First-principles data

Q: What does r2SCAN give for rubidium zirconium fluoride (Rb2ZrF6) (Immm, No. 71)?
A: The V/N is 17.2 A^3/atom.
In the lab, Rb2ZrF6 (P-3m1) shows a volume of 17.60 Å³/atom (diffraction).

Q: What does r2SCAN+rVV10 give for cesium indium iodide (Cs3InI4) (R3m, No. 160) (no spin)?
A: The V/N is 45.3 A^3/atom.

Q: What does r2SCAN give for neodymium ruthenium tin carbide (Nd2Ru2SnC) (Immm, No. 71)?
A: The V/N is 21.4 A^3/atom.

Task: estimate the PBEsol result for lithium molybdenum oxide (Li2MoO4) (P21/c, No. 14).
Answer: V/N 13.2 A^3/atom
Measurements on Li2MoO4 (R-3) find a volume of 13.49 Å³/atom (150 K, diffraction).

Q: What does r2SCAN give for Hg2GeO4 (Fddd, No. 70)?
A: The V/N is 14.8 A^3/atom.
When Hg2GeO4 (Fddd) is measured, the volume is 14.35 Å³/atom (diffraction).

Q: What does r2SCAN give for the Sc-Cu-Ga compound ScCuGa3 (I4mm, No. 107)?
A: The V/N is 16.5 A^3/atom.

Q: What does PBE give for the Y-Hf-W-Re compound Y2Hf4W9Re3 (P-3m1, No. 164)?
A: The V/N is 18.7 A^3/atom.

Q: What does r2SCAN give for strontium palladium arsenide (SrPdAs) (P63/mmc, No. 194)?
A: The V/N is 23.7 A^3/atom.

Q: What does r2SCAN give for Li8HgCd3Cl16 (Pm)?
A: The V/N is 21.2 A^3/atom.

Task: estimate the r2SCAN result for strontium zirconium fluoride (SrZrF6) (R-3m, No. 166).
Answer: V/N 14.2 A^3/atom

Q: What does r2SCAN+rVV10 give for Sr2InO3Cl (P4/nmm)?
A: The V/N is 17.2 A^3/atom.

Task: estimate the r2SCAN+rVV10 result for PbGeS2 (P-1, No. 2).
Answer: V/N 23.8 A^3/atom

Task: estimate the r2SCAN result for samarium bismuth oxide (Sm2Bi4O9) (P2/m, No. 10).
Answer: V/N 17.5 A^3/atom

Q: What does r2SCAN give for MgTlIO6 (P312, No. 149)?
A: The V/N is 12.1 A^3/atom.

Q: What does r2SCAN give for the Ca-Zn-Al compound CaZnAl2 (Cmcm, No. 63)?
A: The V/N is 19.7 A^3/atom.

Q: What does r2SCAN give for the Co-Pt-Cu compound Co2PtCu (P-3m1, No. 164)?
A: The V/N is 12.2 A^3/atom.